Simulation summary

* GaAl2PSbAs (P1): r²SCAN cell volume per atom 23.9 Å3/atom
* TiSiC₂ (P6₃mc): SevenNet-0 (machine-learned potential) cell volume per atom 11.6 Å3/atom
* TeSe₃O₁₂ (P1̄): MACE-MPA-0+D3(BJ) (machine-learned potential) cell volume per atom 10.9 Å3/atom
* copper indium disulfide (P3m1): GGA-PBE cell volume per atom 22.0 Å3/atom; vs experiment: CuInS2 (I-42d): volume 21.20 Å³/atom (diffraction)
* ordered Sn₀.₅Ge₀.₅Se (Pmn2₁): LDA cell volume per atom 24.0 Å3/atom
* strontium zirconium niobium oxide (SrZrNb₂O₈) (C2): MACE-MPA-0 (machine-learned potential) cell volume per atom 12.9 Å3/atom
* BZO (I4/mcm): rigid-ion Morse (force field) (remark: doubtful) cell volume per atom 14.8 Å3/atom; vs experiment: BaZrO3 (Pm-3m): volume 14.73 Å³/atom (diffraction)
* Bi2InSbTe6 (Cm): PBE+D3(BJ) cell volume per atom 32.3 Å3/atom
* Hf₂ZrS₄Se₂ (C2/m): PBE+D3(BJ) cell volume per atom 22.5 Å3/atom
* Mg2Zn (I4/mmm): GGA-PBE cell volume per atom 19.7 Å3/atom
* Cd₄Se₂STe (Pmm2): GGA-PBE cell volume per atom 30.3 Å3/atom
* sodium magnesium arsenide (NaMgAs) (P4/nmm): MACE-MPA-0 (machine-learned potential) cell volume per atom 23.3 Å3/atom; vs experiment: volume 23.26 Å³/atom (diffraction)
* ordered In₀.₇₅Ga₀.₂₅P (P4̄3m): LDA cell volume per atom 23.5 Å3/atom
* ordered AlP₀.₂₅As₀.₇₅ (Pmm2): GFN1-xTB (tight binding) cell volume per atom 21.5 Å3/atom
* Sr2MgB2S6 (C2/m): GGA-PBEsol cell volume per atom 20.5 Å3/atom
* potassium lanthanum zirconium oxide (KLaZr₂O₆) (I4̄2m): AM05 cell volume per atom 13.7 Å3/atom
* WTeMo₂O₁₂ (P4): GGA-PBEsol cell volume per atom 13.2 Å3/atom
* ordered Nb₀.₇₅Ta₀.₂₅Al₂ (Cm): PET-OMAD-S (machine-learned potential) cell volume per atom 15.9 Å3/atom
* bismuth oxyselenide (I4/mmm): LDA cell volume per atom 18.1 Å3/atom; vs experiment: volume 18.49 Å³/atom (diffraction)
* Cs3KTa2Cl12 (P-4m2): GGA-PBE cell volume per atom 32.1 Å3/atom
* lanthanum iridium phosphide (LaIrP) (I4₁md): GGA-PBEsol cell volume per atom 20.1 Å3/atom
* Cs₂SBr₃I₃ (R3m): GGA-PBEsol cell volume per atom 36.4 Å3/atom
* TeSe (P4/mmm): PET-OMat-S (machine-learned potential) cell volume per atom 27.8 Å3/atom
* ordered GaAs₀.₅Sb₀.₅ (P3m1): GGA-PBE cell volume per atom 26.8 Å3/atom